Computed values

TaSnPt$_{2}$Te$_{8}$ (space group P2/m), ε$_{biax}$ = -0.75% in the (001) plane; r²SCAN+D3(BJ); volume 28 Å³/atom
rutile-type MnF$_{2}$; DFT-PBE; volume 14 Å³/atom; vs experiment: volume 13.11 Å³/atom (diffraction)
ordered Sn$_{0.5}$Ge$_{0.25}$Si$_{0.25}$ (space group Pmm2); GFN1-xTB (tight binding); volume 28 Å³/atom
ZnMn3Te4 (space group P-3m1); PET-OMat-S (machine-learned potential); volume 24 Å³/atom
Cu3Au-type PtNi$_{3}$, at 2 GPa; DFT-PBE; volume 12 Å³/atom
B2 ScAg; DFT (LDA); volume 19 Å³/atom; vs experiment: volume 19.86 Å³/atom (diffraction)
antifluorite Mg2Ge (space group Fm-3m); DFT-r2SCAN; volume 22 Å³/atom
Al₄GaInN₆ (space group Cm, No. 8), under biaxial strain of +1.6% in the (100) plane; DFT-PBEsol; volume 12 Å³/atom
Ba$_{3}$ZrTi$_{2}$O$_{9}$ (space group P4/mmm), ε$_{biax}$ = -3% in the (100) plane; SevenNet-0 (machine-learned potential); volume 13 Å³/atom
ordered Mg$_{0.4}$Cd$_{0.6}$Te (space group R3m), ε_[0001] = +2%, uniaxial; DFT-PBEsol; volume 34 Å³/atom
BaCd$_{2}$S$_{3}$ (space group Cmmm), at 4 GPa; PET-OMat-S (machine-learned potential); volume 26 Å³/atom
Ba$_{2}$TiSnO$_{6}$ (space group P4/mmm), ε$_{biax}$ = +0.8% in the (001) plane; SCAN; volume 14 Å³/atom